formula & symmetry & system & method & calculated E$_{gap}$ [eV] & experiment \\
\hline
Mn$_{2}$FeAl$_{2}$ & I4/mmm, #139 & - & r2SCAN meta-GGA & 0.0 & - \\
Si$_{3}$O$_{6}$I & R$\bar{3}$m, #166 & - & GW (G0W0 from HSE06) & 5.3 & - \\
SrMnF6 & R-3 & - & r2SCAN meta-GGA & 3.4 & - \\
chalcopyrite MgSiN$_{2}$ & - & - & HSE06 hybrid DFT & 4.8 & MgSiN2 (wurtzite-type superstructure, orthorhombic, Pna21): band gap = 5.6 eV (powder, X-ray absorption and emission spectroscopy) \\
AgAuSe & C2/m, #12 & - & r2SCAN meta-GGA & 0.0 & - \\
SnSe$_{3}$ & P$\bar{3}$m1, #164 & - & r2SCAN+rVV10 & 0.6 & - \\
Mg2Sc2Te5 & P-3m1 & - & r2SCAN+rVV10 & 1.1 & - \\
KNaMoO$_{4}$ & P3m1, #156 & - & HSE06 hybrid DFT & 6.2 & - \\
SrI$_{2}$ & Pnnm, #58 & - & r2SCAN meta-GGA & 4.4 & - \\
MnAu2Sn3 & R-3c & - & r2SCAN meta-GGA & 0.0 & - \\
Ag$_{4}$P$_{3}$ & P6/mmm, #191 & - & r2SCAN+rVV10 & 0.0 & - \\
Sr(CF$_{4}$)$_{6}$(PF$_{6}$)$_{2}$ & R$\bar{3}$, #148 & - & G0W0 with spin-orbit coupling & 13.8 & - \\
Ca$_{6}$Cu$_{5}$PS$_{7}$ & P6$_{3}$/mmc, #194 & - & r2SCAN meta-GGA & 0.0 & - \\
Cs$_{2}$ZnSb$_{2}$Te$_{5}$ & P2$_{1}$/m, #11 & - & HSEsol & 1.1 & - \\
CeYH4 & P4/mmm & - & HSE06 hybrid DFT & 0.0 & - \\
RhNbO$_{4}$ & P$\bar{4}$2$_{1}$m, #113 & - & HSE06 hybrid DFT & 2.8 & - \\
C$_{28}$H$_{2}$O$_{10}$N$_{28}$S$_{4}$ & P$\bar{1}$, #2 & - & HSE06+D3 & 3.4 & - \\
Zr$_{3}$TiB$_{8}$ & Fmmm, #69 & - & r2SCAN meta-GGA & 0.0 & - \\
Ni3InP5 & Pm & - & r2SCAN+rVV10 & 0.0 & - \\
MnV4O5 & C2/m & - & HSE06 hybrid DFT & 2.7 & - \\
HfHO & P$\bar{4}$m2, #115 & - & HSE06 hybrid DFT & 0.0 & - \\
GaRuO$_{3}$ & P2/c, #13 & - & r2SCAN meta-GGA & 0.2 & - \\
ZnWO$_{3}$ & Fddd, #70 & - & r2SCAN+U & 1.8 & - \\
BaMn$_{2}$BiAs & I4mm, #107 & - & HSE06 hybrid DFT & 0.8 & - \\
In(NO3)3 & R-3c & - & HSE06 hybrid DFT & 5.3 & - \\
In$_{2}$Ge$_{2}$S$_{3}$ & P3m1, #156 & - & r2SCAN+rVV10 & 0.6 & - \\
Ba2HfNbTe6 & P21/c & - & r2SCAN meta-GGA & 0.0 & - \\
ScOsO4 & I41md & - & HSE06 hybrid DFT & 1.6 & - \\
CaCO$_{3}$ & P2$_{1}$/c, #14 & - & HSE06 hybrid DFT & 7.6 & - \\
Na$_{21}$CaZr$_{12}$O$_{35}$(NO$_{2}$) & Pm, #6 & start: r²SCAN & GW (G0W0 from r2SCAN) & 5.4 & - \\
Zn$_{6}$Mn$_{2}$As$_{2}$Te$_{5}$ & I$\bar{4}$m2, #119 & - & HSE06 hybrid DFT & 1.4 & - \\
Na$_{4}$Al$_{4}$Si$_{19}$ & R3c, #161 & no spin & LAK & 0.8 & - \\